Simulation summary

Bi₂FeAlO₆ in R3, rhombohedral, [0001] axis strained uniaxially by +2% by PBE => unit-cell edge length a 5.529 angstrom, lattice parameter c 14.13 angstrom, calculated density 7.943 g/cm3, ⟨d_NN⟩ 2.000 angstrom, min. Fe–1NN distance 1.951 angstrom, longest Fe bond length in the first coordination shell 2.231 angstrom
In₅SbSe₉, two-dimensional crystal, lattice parameters set to Bi₅SbSe₉ values by PBEsol => ⟨d_NN⟩ 2.670 angstrom, distance between the outermost atomic planes 6.552 angstrom, average distance from the In site to its 6 nearest neighbors 2.862 angstrom
caesium silver antimony iodide (Cs₂AgSbI₆) in Fm-3m, cubic by vdW-DF => atomic volume 45.7 Å^3/atom
MgZnO₂ in Cm, monoclinic, at 12 GPa by mBJ => direction-averaged hole mass m_h (harmonic mean) 1.732 m_0
tetragonal lead(II) titanate in P4mm, tetragonal by PBE (remark: doubtful: it relaxed to a cell whose proportions differ from the given one's by over 8%) => atomic volume 13.7 Å^3/atom; vs expt.: volume = 12.67 Å³/atom (158 K, diffraction)
GaAl₂P₃ in P3m1, trigonal, lattice parameters set to GaAl₂As₃ values by PBE (remark: doubtful) => mean clamped-ion dielectric constant 9.750
orthorhombic magnesium germanium nitride in Pna2₁, orthorhombic, [001] axis strained uniaxially by -0.75% by SevenNet-l3i5 (machine-learned potential) => atomic volume 12.0 Å^3/atom
ScGaO₃ in R3c, rhombohedral by HSE06 => calculated E_g^dir 5.259 eV
ZrGeSiO₆ in P2, monoclinic by SevenNet-l3i5 (machine-learned potential) => softest optical mode frequency at q = 0 (negative if unstable) -82.90 cm^-1
Zn₂TiSnO₆ in R3, rhombohedral by PBEsol (remark: doubtful) => direction-averaged hole mass m_h (harmonic mean) 1.286 m_0
ZrPtS₄ in P2/m, monoclinic, ε_biax = -1% in the (100) plane by PBE+D3(BJ) => strain energy 1.979 meV/atom, mean in-plane stress σ_∥ (positive = tensile) -1.467 GPa
Ca₂FeSi₃ in P6/mmm, hexagonal by PBE => atomic volume 26.0 Å^3/atom